- Ni3In in P63/mmc, point defect As_Ni, site fraction 1/18: HISS density of states within about 0.4 eV of the Fermi level 0.255 states/eV per atom, spin polarisation near the Fermi level -6.69 %, largest spin moment on one atom 0.909 μB
- (100) BaMg5Au2 surface in Immm, 10.8 Å slab: PET-OMAD-S (machine-learned potential) surface energy 0.70 J/m²
- MgZn5STe4Se in Pm: r2SCAN volume 26.6 Å³ per atom
- Ga6P5Sb in Cm, neutral point defect V_P (site 1 of 3), 36-atom supercell, elemental reference states: HSE06 (remark: doubtful: it includes the strain energy of another functional's geometry) defect formation energy 3.05 eV
- (11-20) In3AlP4 surface in R-3m, 7.6 Å slab: PBEsol calculated band gap 0.00 eV [expt.: In3AlP4 (alloy, P63mc): band gap 2.05 eV (nanostructure, 300 K, cathodoluminescence)]
- SrCaZnAs2 in Cmc21, (100) surface, 8.5 Å film: HSE06 surface energy 0.94 J/m²
- (110) NaO3Cl surface in P213, 9.3 Å slab: TASK ionization potential 6.70 eV
- FeCo4Ga3 in P4/mmm: r2SCAN (remark: doubtful) spin polarisation near the Fermi level 23.57 %
- (100) SrAs surface in Immm, 6.9 Å slab: rev-vdW-DF2 work function 3.22 eV
- (001) YRu4Sn6 surface in I-42m, 9.8 Å slab: HSE06 calculated band gap 0.00 eV
- Rb2AuCuTe2, (100) slab, approximately 8 Å thick, indexed in the unit cell of the ordered structure: PBEsol lattice constant a 5.301 Å, lattice constant b 5.388 Å, mean distance to the nearest neighbour 2.870 Å, height between the outermost atoms 4.318 Å
- Au2Sn in I4/mmm, (101) surface, 10.2 Å film: SOGGA density of states within about 0.2 eV of the Fermi level 0.329 states/eV per atom
- (100) Pd7CuP2 surface in I4/mmm, 3.9 Å slab: LDA (remark: doubtful) density of states within about 0.2 eV of the Fermi level 0.349 states/eV per atom
- (10-11) Ca4Au2Ge surface in R-3m, 12.9 Å slab: r2SCAN mean distance to the nearest neighbour 2.999 Å, distance between the film's outermost nuclei 11.73 Å, shortest distance between two atoms 2.887 Å
- Mg2LaZn4 in I4/mmm, neutral point defect La_i, supercell size: 28 atoms: rMS-RPBEl density of states within about 0.4 eV of the Fermi level 0.466 states/eV per atom
- Mo4Pt3Ag in Cmm2, neutral point defect N_i, 32-atom supercell, elemental reference states: r2SCAN+SOC (remark: doubtful: it includes the strain energy of another functional's geometry) defect formation energy 0.14 eV
- B20 RuGe, point defect Ti_Ru, site fraction 1/16: HSE06 (remark: doubtful: it includes the strain energy of another functional's geometry) substitution energy 0.12 eV
- Ni9Ge2As in P4/mmm, neutral point defect Ge_Ni (site 4 of 4), 48-atom supercell, elemental reference states: r2SCAN defect formation energy 1.45 eV
- (11-20) CoPtNi5 surface in R3m, 5.1 Å slab: EAM (force field) surface energy 2.20 J/m²
- rutile IrO2, point defect Se_Ir, 6.25% Se doping: optB86b-vdW density of states within about 0.4 eV of the Fermi level 0.476 states/eV per atom
- (001) FePd3Cu surface in Cmcm, 7.7 Å slab: r2SCAN+rVV10 net moment 0.87 μB per atom
- Cs2Sb2Al2O7 in P-3m1, point defect K_Cs, site fraction 1/6: PBEsol+D3 calculated widest gap near the Fermi level 3.600 eV, calculated gap between filled and empty levels 3.600 eV
- (010) PbSnSSe surface in Cm, 8.5 Å slab: PBEsol ionization potential 5.21 eV
- ScHfZr2 in P4/mmm, point defect Ta_Hf, site fraction 1/8: r2SCAN lattice constant a 4.529 Å, lattice constant c 4.487 Å, mean distance from the doped site to its 12 nearest neighbours 3.150 Å, change in volume per atom -0.739 %